HSE06 run on AgMn2FeSe4 in I-42m finished: theoretical smallest direct gap = 2.02 eV
r²SCAN+rVV10 run on CoSi(OH)6 in P1 finished: theoretical smallest direct gap = 1.78 eV
HSEsol run on chalcopyrite AgAlSe2 finished: theoretical smallest direct gap = 2.24 eV, density = 5.07 g/cc, decomposition energy (negative if stable) = -64 meV per atom [experiment: band gap = 2.55 eV, density = 5.07 g/cm³ (chalcopyrite, X-ray)]
r2SCAN run on CaTi2O4 in I4122 finished: theoretical smallest direct gap = 0.65 eV
HSE06 run on B2O3 in Cm finished: theoretical smallest direct gap = 7.82 eV, density = 1.87 g/cc [experiment: B2O3 (amorphous): density = 1812 kg/m³ (298 K)]
HSE06 run on Be(BF4)2 in P-4 finished: theoretical smallest direct gap = 10.97 eV
HSE06 run on Lu2S3 in Pnma finished: theoretical smallest direct gap = 1.42 eV
r²SCAN+rVV10 run on KSnON in P3m1 finished: theoretical smallest direct gap = 0.88 eV
HSE06 run on TlCuTe in P4/nmm finished: theoretical smallest direct gap = 1.64 eV
r²SCANh run on ordered Cd0.5Zn0.5S in Pmc2_1 finished: theoretical smallest direct gap = 2.64 eV, density = 4.51 g/cc, decomposition energy (negative if stable) = 13 meV per atom
HSE06 run on KMg4As3 in P4/mmm finished: theoretical smallest direct gap = 1.82 eV
r2SCAN run on CuTaF6 in Fm-3m finished: theoretical smallest direct gap = 1.24 eV
HSE06 run on L-SbOF in Pnma finished: theoretical smallest direct gap = 4.61 eV
HSE06 run on NaPbAsTe3 in Cm finished: theoretical smallest direct gap = 1.33 eV
HSE06 run on Cs3Au3P2 in Cmcm finished: theoretical smallest direct gap = 1.78 eV
HSE06 run on AgCuF5 in P-1 finished: theoretical smallest direct gap = 2.16 eV
HSE06 run on Na3In(PO4)2 in C2/m finished: theoretical smallest direct gap = 5.67 eV
HSE06 run on CaPtF6 in R-3m finished: theoretical smallest direct gap = 4.95 eV, density = 5.70 g/cc [experiment: CaPtF6 (LiSbF6 type, R-3): density = 4.86 g/cm³ (powder)]
HSE06 run on OsBP5 in Pc finished: theoretical smallest direct gap = 2.11 eV
HSE06 run on PSI3 in P2_1/m finished: theoretical smallest direct gap = 2.12 eV
HSE06 run on Li3LaBi2 in P-3m1 finished: theoretical smallest direct gap = 1.08 eV
HSE06 run on FeTe3I2 in Cmcm finished: theoretical smallest direct gap = 0.94 eV
r²SCAN+rVV10 run on ordered Cs0.5K0.5SrCl3 in Pmmn finished: theoretical smallest direct gap = 5.89 eV
HSE06 run on hexagonal BaTiO3 in P6_3/mmc finished: theoretical smallest direct gap = 3.36 eV, density = 5.92 g/cc [experiment: density = 5.8 g/cm³ (hexagonal); BaTiO3 (tetragonal, P4mm): smallest direct gap = 3.13 eV (single crystal, 298 K, from k^2 extrapolation, optical absorption edge)]